Simulation summary

## Te4S5 in C2, (100) surface
r²SCAN+rVV10 results
IP: 5.20 eV

## KFeP2O7 in P21/c
r²SCAN+U results
maximum local moment m_max: 4.06 μB
magnetization: 0.00 T
energy advantage of parallel spin alignment over the best alternative arrangement: -13 meV per magnetic atom

## Sr12Ge3SiO8 in I23, (211) surface
r2SCAN results
remark: may be polar
surface energy σ: 0.88 J/m²

## InGa3Sb4 in Pmn21
HSE06 results
heat of formation: -0.23 eV atom⁻¹

## Hf3CTe in Cmcm
r2SCAN results
net spin moment: 0.00 Bohr magnetons per atom

## Y8AgIn7O24 in P-1
r²SCANh results
heat of formation: -2.70 eV atom⁻¹

## Ni4Sn3Sb in Pmm2
r²SCAN+rVV10 results
volume: 16.8 Å³ per atom

## NiRh in I41/amd
r2SCAN results
net spin moment: 0.83 Bohr magnetons per atom

## LuP2O2N3 in P21/c
HSEsol results
calculated band-gap energy: 5.21 eV

## RhMoTe4 in C2/m
r²SCAN+D4 results
volume: 25.1 Å³ per atom

## Al2VO4 in P4122
r2SCAN results
crystal density: 4.21 g cm⁻³
decomposition energy (negative if stable): 36 meV/atom
E_coh per atom: 6.31 eV atom⁻¹

## GaRhV2O8 in C2/m, (112) surface, on: cation
r²SCAN+U results
adsorption energy of H2O at a cation site: -1.79 eV
adsorption energy of NH3 at a cation site: -2.44 eV
E_ads(H2O) − E_ads(NH3) on a metal or metalloid ion: 0.65 eV

## Sr2Y3Pd9P7 in P-6, (10-10) surface
r²SCAN+rVV10 results
surface energy σ: 1.38 J/m²

## NdAgTe2 in P-421m
HSE06 results
remark: 4f levels left out
calculated minimum direct band gap: 1.49 eV
calculated electronic band gap E_g with SOC included: 1.39 eV

## Na3Ga3As4O12 in F-43c
r2SCAN results
crystal density: 3.42 g cm⁻³
decomposition energy (negative if stable): 76 meV/atom
E_coh per atom: 4.28 eV atom⁻¹

## Na2TiTeO6 in R3
r2SCAN results
volume: 12.4 Å³ per atom

## Hg3Sb4Te4F28 in P-1
r²SCAN+rVV10 results
net spin moment: 0.00 Bohr magnetons per atom

## SiPN in Pnma
optB86b-vdW results
heat of formation: -0.60 eV atom⁻¹

## LaInSb in P4/nmm
r²SCAN+rVV10 results
volume: 32.1 Å³ per atom

## B4 MgSe
r²SCAN+rVV10 results
modulus of rigidity: 17 GPa
E-modulus: 45 GPa

## Sc8InSe3S9 in P-3m1
r2SCAN results
net spin moment: 0.00 Bohr magnetons per atom

## Rb2CuVSe4 in Fddd
r²SCAN+rVV10 results
modulus of rigidity: 10 GPa
E-modulus: 26 GPa

## La3Si6N11 in P4bm
r2SCAN results
heat of formation: -1.53 eV atom⁻¹

## In2Se3 in R3m
r2SCAN results
heat of formation: -0.69 eV atom⁻¹
lab value: formation enthalpy -275.8 kJ/mol (recommended value from an assessment of experiments)